r2SCAN+SOC gives Nb5Ru in Cmmm, #65 a mean atomic volume of 17 A^3/atom.
PET-MAD-S 1.6 (machine-learned potential) predicts that Ta3W2Mo in P3m1 has a mean atomic volume of 17 A^3/atom.
SevenNet-l3i5 (machine-learned potential) predicts that La2N in P-3m1, #164 (remark: doubtful: it relaxed to a cell whose proportions differ from the given one's by over 8%) has a mean atomic volume of 26 A^3/atom.
In the lab, unstrained TiO2 (P42/mnm) shows a volume of 10.39 Å³/atom (diffraction). LDA gives titanium dioxide-II in Pbcn, #60 (-1% equibiaxial strain in (001)) a mean atomic volume of 10 A^3/atom.
SG4 gives PtZn2Al in Pmmn, #59 a mean atomic volume of 14 A^3/atom.
rMS-RPBEl predicts that Al3PAs2 in Imm2, #44 has a mean atomic volume of 23 A^3/atom.
In the lab, unstrained InN (P63mc) shows a volume of 15.39 Å³/atom (diffraction). PBEsol gives InN (indium nitride) (-1.5% equibiaxial strain in (10-10)) a mean atomic volume of 15 A^3/atom.
MACE-MPA-0 (machine-learned potential) predicts that Sr3CaS4 in Cmmm has a mean atomic volume of 27 A^3/atom.
PBEsol predicts that Sr2SnSe3 in P-3m1 has a mean atomic volume of 29 A^3/atom.
BEEF-vdW gives Au4Ge4BiSb3 in P3m1, #156 a mean atomic volume of 24 A^3/atom.
r2SCAN gives Rh2InSn3 in Fmm2, #42 a mean atomic volume of 20 A^3/atom.
HSE06 predicts that Zr3PdPt2Zn3In3 in Imm2, #44 (at 20 gigapascals) has a mean atomic volume of 16 A^3/atom.
OFR2 gives HgPt3Al8 in Pm-3m a mean atomic volume of 18 A^3/atom.
PET-OMAD-S (machine-learned potential) predicts that MgLa2Hg3 in P4/mmm, #123 has a mean atomic volume of 25 A^3/atom.
r2SCAN gives NbRh4Al5 in P4/mmm a mean atomic volume of 14 A^3/atom.
vdW-DF-cx gives Zr6PtIn in Pm-3, #200 a mean atomic volume of 21 A^3/atom.
In the lab, unstrained VSe (P63/mmc) shows a volume of 16.59 Å³/atom (diffraction). r2SCAN-L predicts that VSe (vanadium monoselenide) in P6_3/mmc, #194 (+1% [0001] uniaxial strain) (remark: not the ground state) has a mean atomic volume of 19 A^3/atom.
LDA gives Nb2AuC in R-3m, #166 (+0.5% equibiaxial strain in (10-10)) a mean atomic volume of 14 A^3/atom.
HSE06 predicts that LaSe2 in Immm (+0.75% biaxial strain in the (010) plane) has a mean atomic volume of 30 A^3/atom.
r2SCAN gives Al2AsP in C222 a mean atomic volume of 22 A^3/atom.
r2SCAN+rVV10 gives Ag2In2SSe3 in C2, #5 a mean atomic volume of 26 A^3/atom.
Measurements on Cs2TiF6 (P-3m1) find a volume of 18.59 Å³/atom (295 K, diffraction). LDA gives Cs2TiF6 (cesium hexafluorotitanate) in Fm-3m, #225 a mean atomic volume of 18 A^3/atom.
When unstrained WSnO4 (Pnna) is measured, the volume is 13.65 Å³/atom (diffraction). PBEsol gives WSnO4 in Pnna, #52 (+1% equibiaxial strain in (001)) a mean atomic volume of 14 A^3/atom.
MS0 predicts that CaCuP in P6_3/mmc, #194 has a mean atomic volume of 19 A^3/atom.
MS-PBEl predicts that BaAu2Sn in R-3m, #166 has a mean atomic volume of 28 A^3/atom.
r2SCAN predicts that CoPtSi4 in P4/mmm, #123 has a mean atomic volume of 14 A^3/atom.
PBEsol gives B3N2As in P3m1 (at 6 GPa) a mean atomic volume of 8 A^3/atom.
PBEsol predicts that CsK2Rb2F5 in C2/m, #12 has a mean atomic volume of 22 A^3/atom.
PBEsol gives Sc3Co6AlIn2 in C2/m, #12 a mean atomic volume of 14 A^3/atom.
r2SCAN+SOC gives ZrIrGa5 in P4/mmm, #123 a mean atomic volume of 17 A^3/atom.
MACE-MPA-0 (machine-learned potential) predicts that Cd3ZnS4 in R3m, #160 has a mean atomic volume of 25 A^3/atom.
PBEsol gives Zn3Se2Te in C222 a mean atomic volume of 22 A^3/atom.